DFT results

[GFN1-xTB (tight binding)] Ga7N2P4As (R3m): volume per atom = 20.1 Å³ per atom
[HSE06] MgCu2Sn2 (C2/m): volume per atom = 20.4 Å³ per atom
[PBEsol] Zn3Cd2HgTe6 (P3m1): volume per atom = 31.0 Å³ per atom
[HISS] MoAl5 (P-62m): volume per atom = 15.2 Å³ per atom [experimental value: MoAl5 (R-3c): volume 15.47 Å³/atom (diffraction)]
[HSE03] InGa2NSb2 (Cm): volume per atom = 23.4 Å³ per atom
[r²SCAN+SOC] Sc2CuGa3 (P3m1): volume per atom = 17.2 Å³ per atom
[mBEEF] Sr2SiAl7 (P-4m2): volume per atom = 21.9 Å³ per atom
[MACE-MPA-0+D3(BJ) (machine-learned potential)] Sr2GeSiN4 (I-4): volume per atom = 13.5 Å³ per atom
[SCAN+rVV10] Ge3S5Se (Cm), +3% (001) biaxial strain: volume per atom = 21.2 Å³ per atom
[r2SCAN] SrAg (R-3m): volume per atom = 36.7 Å³ per atom [experimental value: SrAg (Pnma): volume 31.64 Å³/atom (diffraction)]
[vdW-DF3-opt1] GaAl3Sb3As (R3m): volume per atom = 27.5 Å³ per atom
[HSE03] Sr2Mg2Pt2Si3Ge (C2): volume per atom = 19.7 Å³ per atom
[Hartree-Fock+SOC] BeCd3Te2Se2 (Cmm2): volume per atom = 30.8 Å³ per atom
[r2SCAN] La2CF2 (P-3m1): volume per atom = 18.2 Å³ per atom
[PBEsol] Co6ZnGaSn4 (P6/mmm): volume per atom = 15.7 Å³ per atom
[MACE-MPA-0 (machine-learned potential)] barium tin oxide (Imma): volume per atom = 14.6 Å³ per atom [experimental value: BaSnO3 (Pm-3m): volume 13.87 Å³/atom (diffraction)]